Fe₂O₅ (space group C2/m), cell parameters taken from Ru₂O₅ by HSE03 => calculated band gap 0.00 eV
CdCo3Al2 (space group P4/mmm) by SCAN+rVV10 => calculated band gap 0.00 eV
Li₂MgPbSe₄ (space group I4̄) by r²SCAN => calculated band gap 1.33 eV
KTlS2 (space group P-6m2), on the lattice of RbTlS2 by SCAN => calculated band gap 1.44 eV
Sr₂AgAuPd₂Si₄ (space group C222) by rev-vdW-DF2 => calculated band gap 0.00 eV
Ti₃Te₅Se (space group P31m) by HSE06+D3(BJ) => calculated band gap 0.00 eV
Au₃Ga₂ (space group P3̄m1) by HSE06 => calculated band gap 0.00 eV
CsLiCdTe₂ (space group I4̄m2) by LDA (VWN) => calculated band gap 1.34 eV
FeNi₇ (space group Fm3̄m), cell parameters taken from FePd₇ by r²SCAN+rVV10 => calculated band gap 0.00 eV
Ag₂SnCl₆ (space group R3̄) by HSE06 => calculated band gap 3.25 eV
TiTaCo₂Si₂ (space group Amm2), under biaxial strain of -3.6% in the (010) plane, other dimensions fixed by MS1 => calculated band gap 0.00 eV
W₂IrNi (space group Pmm2), +3% uniaxial deformation along [100], cell otherwise fixed by HSE12s => calculated band gap 0.00 eV
MgIr₂Ga (space group Fm3̄m) by PBEsol+SOC => calculated band gap 0.00 eV
ordered In₀.₇₅Ga₀.₂₅P (space group P4̄m2) by WC => calculated band gap 0.56 eV [measured: In0.75Ga0.25P (P63mc): band gap = 1.6 eV (nanostructure, 10 K, photoluminescence assigned to band-to-band emission)]
KY₂NbO₆ (space group C2/m) by HSE06 => calculated band gap 5.43 eV
ordered HfTe₂.₅Se₀.₅ (space group Pm) by HSE06+D3(BJ) => calculated band gap 0.00 eV
GdSnN (space group P4/nmm), at 1 GPa by WC => calculated band gap 0.00 eV
InAl₂NAs₂ (space group I4̄m2), (001) plane strained biaxially by +2% by LDA (VWN) => calculated band gap 0.00 eV
NbPt2 (space group Immm), +2% uniaxial strain along [010] by r²SCAN+SOC => calculated band gap 0.00 eV
La2Rh4ZnGe3 (space group P-4m2) by HSE06 => calculated band gap 0.00 eV
delafossite CuAlO₂ (space group R3̄m) by TASK => calculated band gap 2.72 eV
CdMg₃Se₂STe (space group Cm) by LAK => calculated band gap 2.40 eV
V₂MoO₈ (space group Cmm2), under biaxial strain of +2% in the (001) plane, other dimensions fixed by PBEsol+U => calculated band gap 1.23 eV
CsNaAuBi (space group Ama2) by HSE06 => calculated band gap 0.84 eV
SnHgS₂ (space group P3m1), +1% uniaxial deformation along [112̄0] by B3LYP => calculated band gap 1.15 eV
InGaBP3 (space group P63mc) by r²SCAN => calculated band gap 0.18 eV
MgHfIrAl (space group F-43m) by DSH => calculated band gap 1.32 eV
LiSb3O4Cl2 (space group Amm2), +3% biaxial strain in the (100) plane, other dimensions held by PBEsol => calculated band gap 1.87 eV
Y2Se3 (space group C2/m) by PBEsol => calculated band gap 1.04 eV
AgZrZn₂ (space group Amm2) by HSE06 => calculated band gap 0.00 eV
Cs2Rb2BeAsP (space group R3m), +2.25% biaxial strain in the (0001) plane by DD-r²SCANH => calculated band gap 2.02 eV
Ga₂TiO₅ (space group Cmcm) by HSE06 => calculated band gap 4.63 eV